{"compound": "ordered Zr₀.₅Ti₀.₅O₂", "space_group": "Pmn2₁", "system": "(100) slab, 5.8-Å-thick slab", "method": "SevenNet-0 (machine-learned potential)", "surface energy per unit area [J/m²]": 0.3}
{"compound": "PrCdMg₂", "space_group": "Fm3̄m", "method": "SCAN", "density of states within about 0.4 eV of the Fermi energy [states/eV per atom]": 1.327, "near-E_F spin polarization [%]": 75.59, "largest on-site spin moment [μB]": 2.210, "energy relative to the composition-weighted average of Mg₃Pr and Cd₃Pr in their Fm3̄m forms [meV per atom]": -25.60}
{"compound": "TiSiO₄", "space_group": "P2", "method": "LDA", "remark": "doubtful", "electron effective mass m* [m₀]": 6.00}
{"compound": "NbYBe₂Si₂", "space_group": "P3̄m1", "system": "Be_Si (q = 0), +2% biaxial epitaxial strain on (0001) (ordered-phase indexing), 24-atom simulation cell, elemental phases as reference", "method": "GGA-PBE", "remark": "doubtful: it includes the strain energy of another functional's geometry", "E_form [eV]": 1.1}
{"compound": "TiSi₂", "system": "(001) film, ~8 Å thick, outermost Ti replaced by V", "method": "LDA", "density of states within about 0.2 eV of the Fermi energy [states/eV per atom]": 0.700}
{"compound": "AgGaSeTe", "space_group": "Cc", "system": "(010) surface, 8.6 Å film", "method": "vdW-DF-cx", "conduction band minimum below the vacuum level [eV]": 3.9}
{"compound": "orthorhombic PtSi", "space_group": "Pnma", "experiment": "volume 14.79 Å³/atom (diffraction)", "method": "GGA-PBE", "volume [A^3/atom]": 15}
{"compound": "Al₂GaScP₄", "space_group": "P4/mmm", "method": "r2SCAN+rVV10", "density of states within about 0.2 eV of the Fermi energy [states/eV per atom]": 0.248}
{"compound": "Sn₅Na", "space_group": "P4̄2₁m", "system": "Al_Sn (9-fold site), site fraction 1/20", "method": "r²SCAN", "density of states within about 0.4 eV of the Fermi energy [states/eV per atom]": 0.188}
{"compound": "InAl₅N₆", "space_group": "C2/m", "system": "(010) slab, 13.3-Å-thick slab", "method": "LDA", "remark": "doubtful: it includes the strain energy of another functional's geometry", "surface energy per unit area [J/m²]": 3.6}
{"compound": "ordered LaB₂O₄Br₀.₅Cl₀.₅", "space_group": "P1", "method": "PBEsol+D3", "volume [A^3/atom]": 13}
{"compound": "ordered In₀.₅GaAl₀.₅O₃", "space_group": "R3", "system": "Ti_In, site fraction 1/4", "method": "LDA", "remark": "doubtful", "total magnetic moment per cell [μB]": 0.925}
{"compound": "InScCdSe₄", "space_group": "P222", "method": "LDA", "bulk modulus [GPa]": 38}
{"compound": "NbTa₂Si₆", "space_group": "C222", "system": "(001) slab, 6.6-Å-thick slab", "method": "GGA-PBE", "work function φ [eV]": 4.2}
{"compound": "ordered Ga₀.₅Al₀.₅As", "space_group": "Pmn2₁", "system": "(110) slab, 7.2-Å-thick slab", "method": "HSE06@PBE", "theoretical smallest direct gap [eV]": 1.359}
{"compound": "ordered W₀.₇₅Mo₀.₂₅Te₁.₇₅Se₀.₂₅", "space_group": "Pm", "method": "optB86b-vdW", "remark": "doubtful: it includes the strain energy of another functional's geometry", "energy relative to the composition-weighted average of W₃MoTe₈ and W₃MoSe₈ in their Pm forms [meV per atom]": 15.43}